Na2LiN3O6 [Imm2] by MACE-MPA-0 (machine-learned potential) → atomic volume 12.9 Å³ per atom
anti-Ruddlesden-Popper Ca4Sb2O [I4/mmm, tetragonal] by DFT (LDA) → atomic volume 24.0 Å³ per atom [measured: volume 25.53 Å³/atom (diffraction)]
AlBN2 [P3m1] by PET-MAD-S 1.6 (machine-learned potential) → atomic volume 8.2 Å³ per atom
GeSi2N4 [P21/m] by MACE-MPA-0+D3(BJ) (machine-learned potential) → atomic volume 11.1 Å³ per atom
tetragonal InGa2AsSb2 [I-4m2, tetragonal] by DFT-PBEsol → atomic volume 22.9 Å³ per atom
Zn4Se2TeS [I-42m] by DFT (LDA) → atomic volume 22.0 Å³ per atom
orthorhombic SiGeCO2 [C222_1, orthorhombic] by MACE-MPA-0+D3(BJ) (machine-learned potential) → atomic volume 12.4 Å³ per atom
SnSiO4 [P2] by rigid-ion Morse (force field) → atomic volume 16.0 Å³ per atom
trigonal Co2Rh [P-3m1, trigonal] by DFT-PBE → atomic volume 12.3 Å³ per atom
triclinic Mg4SiGe3N8 [P1, triclinic] by SevenNet-l3i5+D3(BJ) (machine-learned potential) → atomic volume 11.5 Å³ per atom
monoclinic Sr2CN2Cl2 [C2/m, monoclinic] by PET-OMat-S (machine-learned potential) → atomic volume 21.7 Å³ per atom [measured: volume 20.98 Å³/atom (diffraction)]
rhombohedral AgCo [R-3m, rhombohedral] by MACE-MPA-0 (machine-learned potential) → atomic volume 14.6 Å³ per atom
orthorhombic ordered Mg0.6Zn0.4O [Immm, orthorhombic] by MACE-MPA-0 (machine-learned potential) → atomic volume 9.9 Å³ per atom
In3ScO6 [R3] by DFT-PBEsol → atomic volume 12.5 Å³ per atom
In2AlGaSe2Te2 [Pm] by r2SCAN+D4 → atomic volume 30.4 Å³ per atom
AlGaS3 [R3c] by PW91 → atomic volume 18.1 Å³ per atom
rhombohedral Al4P2AsSb [R3m, rhombohedral] by PET-OMAD-S (machine-learned potential) → atomic volume 23.0 Å³ per atom
cubic ordered Hf0.25Zr0.75N [Pm-3m, cubic] by SevenNet-0 (machine-learned potential) → atomic volume 12.2 Å³ per atom
orthorhombic PbPdSr4 [Pmn2_1, orthorhombic] by DFT-PBE → atomic volume 37.3 Å³ per atom
triclinic Mg2AgLi3C4O12 [P1, triclinic] by SevenNet-l3i5 (machine-learned potential) → atomic volume 10.7 Å³ per atom
β-quartz GeO2 [P6222] by DFT-r2SCAN → atomic volume 16.4 Å³ per atom [measured: GeO2 (P42/mnm): volume 9.23 Å³/atom (diffraction)]
monoclinic Sn3HfSe8 [P2/m, monoclinic] by PBE+D3(BJ) → atomic volume 25.4 Å³ per atom
tetragonal CdAg2NI [P4/mmm, tetragonal] by DFT-PBE → atomic volume 20.4 Å³ per atom
tetragonal In2PN [P-4m2, tetragonal] by PBE+D4 → atomic volume 20.5 Å³ per atom
rhombohedral Sb2S3 [R-3m, rhombohedral] by SevenNet-l3i5+D3(BJ) (machine-learned potential) → atomic volume 23.0 Å³ per atom [measured: Sb2S3 (Pnma): volume 24.22 Å³/atom (128 K, diffraction)]
monoclinic ordered ZnSe0.25S0.75 [Cm, monoclinic] by Stillinger-Weber (force field) → atomic volume 20.7 Å³ per atom
monoclinic TeSe2 [C2, monoclinic] by DFT-PBE → atomic volume 29.5 Å³ per atom
hcp Li [P63/mmc] by MEAM (force field) → atomic volume 21.3 Å³ per atom [measured: volume 21.34 Å³/atom (78 K, diffraction)]
FeSi-type GaPt by DFT-PBE → atomic volume 15.3 Å³ per atom
Pd2Au3Sb2Si3 [P2/m] by DFT-PBEsol → atomic volume 18.2 Å³ per atom
monoclinic Pt2PdCs2S4 [C2/m, monoclinic] by PET-MAD-S 1.6 (machine-learned potential) → atomic volume 27.4 Å³ per atom
WMoSi4 [Cmmm] by DFT-PBE → atomic volume 13.7 Å³ per atom